Simulation summary

Within r2SCAN, SrZrSiO5 in No. 15 is found to have a volumetric mass density of 4.41 g/cm3, a signed distance to the hull of all other phases (positive above) of 18 meV per atom and a cohesive energy of the solid of 6.72 eV atom⁻¹. Within PBEsol, cerium rhenium silicide (Ce2Re3Si5) in No. 128 is found to have a common logarithm of the Kondo scale TK in K of 3.6, a probability of the Ce 4f⁰ configuration (Kondo model) of 36 % and a mean 4f hybridization function Δ(E) between EF − 3 eV and EF of 155 meV. BaFe2S4 in I422 was studied in r2SCAN, where its volumetric mass density equals 3.61 g/cm3 and its cohesive energy of the solid equals 4.49 eV atom⁻¹. yttrium selenide (Y2Se3) in No. 70 was studied in PBE, where its V/N equals 29.3 Å^3/atom. potassium manganese iodide (K2MnI6) in No. 14 was studied in r2SCAN, where its maximum local magnetic moment equals 3.63 μB, its magnetization equals 0.10 T and its E(lowest non-FM order) − E(FM) equals 4 meV per magnetic atom. Experimentally, KTaO3 (Pm-3m) has a volume of 12.69 Å³/atom (298 K, diffraction). cubic perovskite KTaO3 was studied in HSE06, where its V/N equals 12.7 Å^3/atom. Within r2SCAN, NiCrSe2 in P-3m1 is found to have a volumetric mass density of 6.56 g/cm3, a signed distance to the hull of all other phases (positive above) of 78 meV per atom, a cohesive energy of the solid of 3.83 eV atom⁻¹ and a N(EF) of 0.33 per eV per atom. MnCo2Ge2 in I4/mmm was studied in PBE, where its volumetric mass density equals 7.34 g/cm3, its signed distance to the hull of all other phases (positive above) equals 252 meV per atom, its cohesive energy of the solid equals 4.23 eV atom⁻¹ and its N(EF) equals 0.70 per eV per atom. rubidium manganese aluminum oxide (RbMn2AlO6) in No. 162 was studied in r2SCAN+rVV10 (remark: the magnetic order is undecided), where its maximum local magnetic moment equals 2.55 μB, its magnetization equals 0.50 T and its E(lowest non-FM order) − E(FM) equals 0.0 meV per magnetic atom. In experiments on CsPbF3 (R3c), the volume is 21.84 Å³/atom (diffraction). Within r2SCAN+rVV10, rhombohedral CsPbF3 is found to have a V/N of 21.4 Å^3/atom. Within r2SCAN+U, cobalt palladium fluoride (Co3PdF12) in No. 2 is found to have a V/N of 12.1 Å^3/atom. Experiment gives Tl2HgGeSe4 (I-42m) a band gap of 1.28 eV (tetragonal I-42m, 300 K, optical absorption). Within DD-RSH-CAM with spin-orbit coupling, Tl2HgGeSe4 in No. 121 is found to have a computed energy gap of 1.04 eV.